Computed values

GGA-PBEsol run on ScNi2 [Fd-3m] finished: density of states within about 0.2 eV of the Fermi level = 0.715 states/eV per atom
r²SCAN run on orthorhombic Al₄As₄GaN [#44] finished: volume = 20.0 Å³/atom
r²SCAN run on tetragonal strontium hafnium niobium sulfide (Sr₂HfNbS₆) [#123] finished: volume = 23.4 Å³/atom
DD-RSH-CAM run on orthorhombic Cu₂Rb₂STe [#38], [010] axis strained uniaxially by +3% finished: computed smallest direct gap = 3.571 eV
MACE-MPA-0 (machine-learned potential) run on tetragonal nickel cobalt germanide (NiCo₂Ge₂) [#127] (remark: without LO-TO splitting) finished: highest zone-center phonon = 314 cm-1
G0W0+BSE run on GaBr2 [C2/m] finished: median energy of the optical transitions = 7.846 eV
rev-vdW-DF2 run on orthorhombic C₆H₃I₃ [#19], at p = 1.5 GPa finished: volume = 16.8 Å³/atom [experiment: C6H3I3 (P212121) at ambient pressure: volume = 18.62 Å³/atom (161 K, diffraction)]
r²SCAN run on monoclinic palladium silicide (PdSi₂) [#12] finished: formation energy = -0.12 eV/atom
HSE12 run on MgMn4S3Se2 [R3m] (remark: not the ground state) finished: volume = 24.2 Å³/atom
GGA-PBEsol run on Fe5CoRh2 [I4/mmm], -2.25% biaxial strain in the (001) plane, other dimensions held finished: magnetic moment = 2.17 μB/atom
AM05 run on monoclinic Ge₂S₃Te [#5] finished: onset of strong absorption (10 per μm) = 2.125 eV, reflectance at 589 nm = 32.20 %, refractive index at 589 nm = 3.570, extinction coefficient at 589 nm = 0.420, refractive index at 193 nm = 1.867, extinction coefficient at 193 nm = 1.867
r2SCAN+rVV10 run on C10H3Br2Cl2IN2 [P1], at 1 GPa finished: hole mass (harmonic mean over directions) = 5.753 m_e
LDA run on TlSe-type thallium indium diselenide finished: bulk modulus = 36 GPa
r2SCAN+D3(BJ) run on tetragonal carbon disulfide [#136], under biaxial strain of +2.25% in the (001) plane, other dimensions fixed (remark: without LO-TO splitting) finished: highest zone-center phonon = 1545 cm-1 [experiment: unstrained CS2 (Cmce): highest zone-centre phonon = 1530 cm⁻¹ (ATR infrared)]
EAM (force field) run on trigonal intermetallic Co₄Pd₃Ni₃ [#156], [112̄0] axis strained uniaxially by -1% finished: volume = 12.4 Å³/atom
PET-OMat-S (machine-learned potential) run on hexagonal intermetallic HfCuSn [#189] (remark: without LO-TO splitting) finished: highest zone-center phonon = 211 cm-1
r²SCAN run on Mn2Pt3Ni5 [P4/mmm] (remark: doubtful: it includes the strain energy of another functional's geometry) finished: formation energy = -0.16 eV/atom
LDA run on cubic cesium rubidium iridium oxide (Cs₂RbIrO₆) [#225] finished: shear modulus (Hill average) = 22.11 GPa, Young's modulus (Hill average) = 58.63 GPa, elastic constant C11 = 127.4 GPa, elastic constant C12 = 20.49 GPa, elastic constant C44 = 11.07 GPa
r²SCAN run on alpha-cristobalite germanium dioxide, [110] axis strained uniaxially by -2.4% finished: volume = 14.5 Å³/atom [experiment: unstrained GeO2 (P42/mnm): volume = 9.23 Å³/atom (diffraction)]
LDA run on orthorhombic GeS₂Sb₂Te₂ [#25] finished: computed band gap = 0.00 eV
r2SCAN+D4 run on tetragonal CHN [#107], at p = 4 GPa finished: electron effective mass = 1.09 m_e
TM run on Fe3PtNi4 [C2/m], -4.5% biaxial strain in the (010) plane, other dimensions held finished: magnetic moment = 1.38 μB/atom
rev-vdW-DF2 run on orthorhombic BaClSe [#71] finished: computed band gap = 1.29 eV
rVV10 run on orthorhombic CIN [#59] finished: bulk modulus = 14 GPa